DFT results

According to MACE-MPA-0 (machine-learned potential), BiCd<sub>2</sub> (P6<sub>3</sub>/mmc, No. 194) has a formation energy of 0.1 eV/atom.
According to GGA-PBE, Hf<sub>3</sub>N<sub>4</sub>Ti (R-3m, No. 166) has a mass density of 11.82 g/cm³, a mean nearest-neighbor separation of 2.231 Å, an a of 3.172 Å, a lattice parameter c of 30.92 Å and a mean distance between the titanium site and the 6 closest atoms of 2.197 Å.
At the LDA level, wurtzite indium antimonide (+1.5% uniaxial strain along [1-100]) (remark: doubtful: differences from other cells or methods may come from unequal k-meshes, smearings or other settings) shows a min. optical phonon freq. at Γ (imag. as negative) of 29.19 cm⁻¹.
According to GGA-PBE, rutile hafnium oxide (P4<sub>2</sub>/mnm, No. 136) has an energy difference ΔE with respect to the Pca21 phase of -5.24 meV per atom.
According to PET-OMat-S (machine-learned potential), CGeSi<sub>2</sub> (P-4m2, No. 115) has a mean atomic volume of 15 Å³ per atom.
At the r²SCAN level, CuGa<sub>8</sub>Y<sub>2</sub> (P4/mmm, No. 123) (+1% uniaxial strain along [100], other dimensions held) shows a mean nearest-neighbor separation of 2.760 Å, a minimum distance from Cu to its nearest neighbors of 2.522 Å and a maximum distance from Cu to its first-shell neighbors of 2.540 Å.
According to LDA, As<sub>3</sub>Bi<sub>2</sub>Ga<sub>3</sub>In<sub>2</sub> (R3m, No. 160) has a formation energy of 0.0 eV/atom.
At the r²SCAN+rVV10 level, FeN (iron mononitride) (P6<sub>3</sub>/mmc, No. 194) shows an electronic density of states near the Fermi level (within about 0.2 eV) of 0.467 states/eV per atom, an average band velocity magnitude at E<sub>F</sub> of 4.264 10⁵ m/s, a spin polarisation in the vicinity of the Fermi level of -26.49 % and a maximum local spin moment of 1.785 μB.
At the PET-MAD-S 1.6 (machine-learned potential) level, CoCuSn<sub>2</sub> (P-3m1, No. 164) (-1.5% biaxial strain in the (11-20) plane) shows a mean atomic volume of 17 Å³ per atom.
According to GGA-PBEsol, polydymite (trinickel tetrasulfide) (-0.8% biaxial strain in the (001) plane) has a mean atomic volume of 14 Å³ per atom. In the lab, unstrained Ni3S4 (Fd-3m) shows a volume of 16.05 Å³/atom (diffraction).
At the HSE06@PBE level, Pd<sub>3</sub>P<sub>2</sub>S<sub>8</sub> (palladium thiophosphate) (P-3m1, No. 164) (+3% uniaxial strain along [1-100], other dimensions held) shows a theoretical minimum vertical band gap of 2.727 eV.
At the MACE-MPA-0 (machine-learned potential) level, Ni2In-type GeMnNi (+1.5% uniaxial strain along [1-100]) shows an energy relative to the unstrained structure of 1.610 meV per atom and an applied uniaxial stress (σ > 0 for tension) of 2.598 GPa.
At the GGA-PBE level, AlIn<sub>2</sub>P<sub>2</sub>Sb (I-4m2, No. 119) (+1.5% biaxial strain in the (001) plane, other dimensions held) (remark: without LO-TO splitting) shows an ω<sub>max</sub>(Γ) of 351 cm⁻¹.
According to GGA-PBEsol, CdHgSTe (P3m1, No. 156) has a mean atomic volume of 29 Å³ per atom.
According to PBE0@PBE, MgO<sub>4</sub>Sn<sub>3</sub> (Amm2, No. 38) (+1.6% biaxial strain in the (001) plane) has a theoretical band gap of 2.3 eV.
At the LDA level, Ge<sub>2</sub>N<sub>4</sub>Si (P2<sub>1</sub>/m, No. 11) (+3% biaxial strain in the (001) plane, other dimensions held) shows a mean nearest-neighbor separation of 1.799 Å, a minimum distance from N to its nearest neighbors of 1.742 Å and a maximum distance from N to its first-shell neighbors of 1.877 Å.
According to PET-OMAD-S (machine-learned potential), Mo<sub>2</sub>Nb (I4/mmm, No. 139) has a C<sub>44</sub> of 64.39 GPa, a Voigt-Reuss-Hill Poisson ratio ν<sub>VRH</sub> of 0.342, a v<sub>L</sub> (polycrystal) of 5.779 km s⁻¹, a speed of sound (shear waves, polycrystal) of 2.834 km s⁻¹ and a Debye temperature (elastic) of 376.2 K.
At the GGA-PBEsol level, CGe<sub>5</sub>Si<sub>5</sub>Sn (Pm, No. 6) (-2% uniaxial strain along [100]) shows an a of 6.525 Å, a unit-cell edge length b of 3.845 Å, a lattice parameter c of 9.557 Å, a mass density of 4.393 g/cm³, a mean nearest-neighbor separation of 2.251 Å and a minimum distance from Sn to its nearest neighbors of 2.213 Å.
At the HSEsol level, B<sub>2</sub>N<sub>3</sub>Sc (C2/m, No. 12) shows a theoretical band gap of 0.0 eV.
At the PET-OMAD-S (machine-learned potential) level, ordered Al0.25Ga0.75Bi (No. 215) shows a mean atomic volume of 32 Å³ per atom.
At the CHGNet 0.3.0 (machine-learned potential) level, CuPt-ordered InGaP2 (R3m) (remark: without LO-TO splitting) shows an ω<sub>max</sub>(Γ) of 261 cm⁻¹. As measured, InGaP2 (alloy, F-43m) has a highest zone-centre phonon of 372 cm⁻¹ (infrared transmission).
At the PBE0@PBE level, S<sub>7</sub>SeW<sub>4</sub> (P3m1, No. 156) (+3.6% shear strain between [1-100] and [0001]) (remark: doubtful: the k-points may have missed a band edge, or a crossing of bands) shows a theoretical band gap of 1.9 eV.
At the MS2 level, Fe5Co3Pt2 (P4/mmm) (-3% biaxial strain in the (001) plane) shows an electronic density of states near the Fermi level (within about 0.2 eV) of 0.534 states/eV per atom, a spin polarisation in the vicinity of the Fermi level of -43.52 % and a maximum local spin moment of 3.014 μB.
At the LDA level, CoMoNiSi<sub>6</sub> (I4mm, No. 107) (-1.5% biaxial strain in the (001) plane) shows an electronic density of states near the Fermi level (within about 0.2 eV) of 0.328 states/eV per atom.
At the PET-OMat-S (machine-learned potential) level, WO<sub>3</sub> (tungsten trioxide) (Pm-3m, No. 221) (+0.75% biaxial strain in the (001) plane) (remark: without LO-TO splitting) shows an ω<sub>max</sub>(Γ) of 615 cm⁻¹.
At the MACE-MPA-0 (machine-learned potential) level, MgGeO<sub>3</sub> (magnesium metagermanate) (C2/m, No. 12) shows a min. optical phonon freq. at Γ (imag. as negative) of 99.54 cm⁻¹.
At the GGA-PBEsol level, B<sub>2</sub>MnTa (Amm2, No. 38) shows an a of 3.025 Å, a unit-cell edge length b of 3.157 Å, a lattice parameter c of 8.142 Å, a mass density of 11.00 g/cm³, a mean nearest-neighbor separation of 2.035 Å and a minimum distance from B to its nearest neighbors of 1.795 Å.
According to PET-MAD-S 1.6 (machine-learned potential), Li2CuBi (Fm-3m) (at 16 GPa) has a mean atomic volume of 13 Å³ per atom.
According to GGA-PBEsol, alpha-beryllium oxide (+0.5% biaxial strain in the (0001) plane) has a strain component in the direction normal to (0001) of -0.191 %.
According to PET-MAD-S 1.6+D3(BJ) (machine-learned potential), Al<sub>2</sub>InN<sub>5</sub>Sc<sub>2</sub> (R-3m, No. 166) has a formation energy of -1.5 eV/atom.
According to GGA-PBEsol, Au<sub>3</sub>CsS<sub>2</sub> (P-3m1, No. 164) has a formation energy of -0.5 eV/atom.
At the SevenNet-l3i5 (machine-learned potential) level, SbSeTeY (R3m, No. 160) shows a C<sub>11</sub> of 30.00 GPa, a C<sub>12</sub> of 99.63 GPa, a C<sub>13</sub> of 36.89 GPa, a C<sub>33</sub> of 39.01 GPa and a C<sub>44</sub> of -138.3 GPa.